{"compound": "Sr₂FeTaO₆", "space_group": "P2₁/c", "method": "r²SCAN", "volume per atom [Å^3/atom]": 12.5, "lab value": "volume = 12.57 Å³/atom (diffraction)"}
{"compound": "Sc₅CN₄", "space_group": "I4/m", "method": "r²SCAN", "volume per atom [Å^3/atom]": 11.6}
{"compound": "Ti₃NbC₄", "space_group": "Cmmm", "method": "r²SCAN+rVV10", "volume per atom [Å^3/atom]": 10.4}
{"compound": "MnFeCo₂", "space_group": "Fm3̄m", "method": "r²SCAN", "volume per atom [Å^3/atom]": 11.5}
{"compound": "RuTe2", "space_group": "C2/m", "system": "no spin", "method": "r²SCAN", "volume per atom [Å^3/atom]": 24.0, "lab value": "RuTe2 (Pnnm): volume = 22.66 Å³/atom (diffraction)"}
{"compound": "Cu₃In", "space_group": "P6₃/mmc", "method": "PBEsol", "volume per atom [Å^3/atom]": 13.6}
{"compound": "TbHoFe₄", "space_group": "F4̄3m", "method": "r²SCAN", "volume per atom [Å^3/atom]": 16.3}
{"compound": "CuAgSn", "space_group": "P6₃/mmc", "method": "vdW-DF3-opt2", "volume per atom [Å^3/atom]": 18.6}
{"compound": "Hg₂Zn₂TeSe₃", "space_group": "C2", "method": "r²SCAN+rVV10", "volume per atom [Å^3/atom]": 26.8}
{"compound": "CsIn₃Pb", "space_group": "Cmcm", "method": "r²SCAN+rVV10", "volume per atom [Å^3/atom]": 33.3}
{"compound": "Dy6In2C", "space_group": "Fm-3m", "method": "r²SCAN", "volume per atom [Å^3/atom]": 25.8}
{"compound": "Cu7Ga", "space_group": "Fm-3m", "method": "r²SCAN", "volume per atom [Å^3/atom]": 11.8}
{"compound": "Hf₃Co₄Si₄", "space_group": "Immm", "system": "ISPIN = 1", "method": "r²SCAN", "volume per atom [Å^3/atom]": 13.6}
{"compound": "AgMgGaSe3", "space_group": "Cm", "method": "r²SCAN", "volume per atom [Å^3/atom]": 25.4}
{"compound": "potassium calcium fluoride (KCaF₃)", "space_group": "Pnma", "method": "r²SCAN", "volume per atom [Å^3/atom]": 16.5}
{"compound": "Zn₂VIO₇", "space_group": "Pc", "method": "r²SCAN", "volume per atom [Å^3/atom]": 12.9, "lab value": "volume = 12.99 Å³/atom (293 K, diffraction)"}
{"compound": "Ca₃Al₃N₅", "space_group": "P1̄", "method": "r²SCAN+rVV10", "volume per atom [Å^3/atom]": 13.1}
{"compound": "BaAg₂GeS₄", "space_group": "P3₁21", "method": "r²SCAN", "volume per atom [Å^3/atom]": 24.6, "lab value": "BaAg2GeS4 (I-42m): volume = 23.36 Å³/atom (diffraction)"}
{"compound": "barium zinc niobate (Ba₃ZnNb₂O₉)", "space_group": "P3̄m1", "method": "r²SCAN", "volume per atom [Å^3/atom]": 13.8}
{"compound": "CuZn₃InS₅", "space_group": "C222₁", "method": "r²SCANh", "volume per atom [Å^3/atom]": 20.2}
{"compound": "Ca₂TmTaO₆", "space_group": "Imm2", "method": "r²SCAN", "volume per atom [Å^3/atom]": 14.1}
{"compound": "Mn₃Pd₇", "space_group": "Cmmm", "method": "r²SCAN+rVV10", "volume per atom [Å^3/atom]": 14.6}
{"compound": "Si₂BP", "space_group": "P222₁", "method": "r²SCAN", "volume per atom [Å^3/atom]": 15.5}
{"compound": "CuAsSe", "space_group": "Pmn2₁", "method": "r²SCAN", "volume per atom [Å^3/atom]": 18.9, "lab value": "CuAsSe (Pbcn): volume = 21.29 Å³/atom (diffraction)"}
{"compound": "SrNi2Ge2", "space_group": "I4/mmm", "method": "r²SCAN", "volume per atom [Å^3/atom]": 17.8}
{"compound": "SmAuGa", "space_group": "Pnma", "method": "r²SCAN", "volume per atom [Å^3/atom]": 21.4}
{"compound": "HfVO₄", "space_group": "C2/m", "method": "r²SCAN", "volume per atom [Å^3/atom]": 13.0}
{"compound": "MgV4O10", "space_group": "P-1", "method": "r²SCAN+U", "volume per atom [Å^3/atom]": 12.6}
{"compound": "Y₃Pd₂In₃", "space_group": "P6̄2m", "method": "r²SCAN", "volume per atom [Å^3/atom]": 23.4}
{"compound": "HgGa₄Sb₄Te", "space_group": "R3m", "method": "HSE06", "volume per atom [Å^3/atom]": 30.1}
{"compound": "Cs₂Ag₃In", "space_group": "Pmma", "method": "r²SCAN", "volume per atom [Å^3/atom]": 32.2}
{"compound": "stibioclaudetite (SbAsO₃)", "method": "HSE06+D3", "volume per atom [Å^3/atom]": 15.5, "lab value": "volume = 16.22 Å³/atom (diffraction)"}